InPd4Sn (No. 65) | PET-OMat-S (machine-learned potential) (remark: without LO-TO splitting) | top zone-centre optical mode 179 cm-1
MnCdTe2 (No. 160) | LDA (remark: not the ground state; without LO-TO splitting) | top zone-centre optical mode 194 cm-1
LaPd3 (P63/mmc) | MACE-MPA-0 (machine-learned potential) (remark: without LO-TO splitting) | top zone-centre optical mode 150 cm-1
SrPbMgH6 (P3m1) | PBEsol (remark: without LO-TO splitting) | top zone-centre optical mode 1288 cm-1
Al3Co3Nb2 (No. 99) | MACE-MPA-0 (machine-learned potential) (remark: without LO-TO splitting) | top zone-centre optical mode 339 cm-1
Pt2PdMg4 (No. 166) | HSE06 (remark: without LO-TO splitting) | top zone-centre optical mode 303 cm-1
ordered Cd0.75Hg0.25Se0.5Te0.5 (No. 38) | Stillinger-Weber (force field) (remark: without LO-TO splitting) | top zone-centre optical mode 238 cm-1
Ni2AgCu5 (No. 139) | SevenNet-l3i5 (machine-learned potential) (remark: without LO-TO splitting) | top zone-centre optical mode 268 cm-1
ZnAlPSe (R3m) | WC (remark: without LO-TO splitting) | top zone-centre optical mode 445 cm-1
C7H10N2O2 (P-1), at 4 GPa | rVV10 (remark: doubtful: the cell isn't fully relaxed; without LO-TO splitting) | top zone-centre optical mode 3165 cm-1
CoFe2LuC (No. 123) | PBEsol (remark: without LO-TO splitting) | top zone-centre optical mode 579 cm-1
Ti2GeN (No. 166) | PET-MAD-S 1.6 (machine-learned potential) (remark: without LO-TO splitting) | top zone-centre optical mode 582 cm-1
Ni7FeB4 (No. 35) | PBEsol (remark: without LO-TO splitting) | top zone-centre optical mode 568 cm-1
Sr2AgO2I (R-3m) | SOGGA (remark: without LO-TO splitting) | top zone-centre optical mode 544 cm-1
V2CrBaAgNaO8 (No. 156) | PET-OMat-S (machine-learned potential) (remark: without LO-TO splitting) | top zone-centre optical mode 870 cm-1
Sn2C11Si (No. 160) | PET-MAD-S 1.6 (machine-learned potential) (remark: without LO-TO splitting) | top zone-centre optical mode 1301 cm-1
CO2 (No. 136) | PBEsol+D3(BJ)-ATM (remark: without LO-TO splitting) | top zone-centre optical mode 2343 cm-1 [experiment: CO2 (alpha-CO2 (cubic), Pa-3): highest zone-centre phonon 2344 cm⁻¹ (film, 65 K, infrared transmission spectroscopy)]
KAlO2 (Pbca) | PBEsol (remark: without LO-TO splitting) | top zone-centre optical mode 898 cm-1
AuSbO2 (No. 166) | AM05 (remark: without LO-TO splitting) | top zone-centre optical mode 575 cm-1
ordered TaZr0.5Ti0.5Si2 (No. 6) | PET-OMAD-S (machine-learned potential) (remark: without LO-TO splitting) | top zone-centre optical mode 442 cm-1
Nb2Ti2CN (No. 156) | PET-OMAD-S (machine-learned potential) (remark: without LO-TO splitting) | top zone-centre optical mode 640 cm-1
CoRb3H6 (No. 225) | PBEsol (remark: without LO-TO splitting) | top zone-centre optical mode 1837 cm-1
AgCuTi (No. 191) | EAM (force field) (remark: without LO-TO splitting) | top zone-centre optical mode 330 cm-1
SrLa2S2F4 (I4/mmm) | r2SCAN (remark: without LO-TO splitting) | top zone-centre optical mode 381 cm-1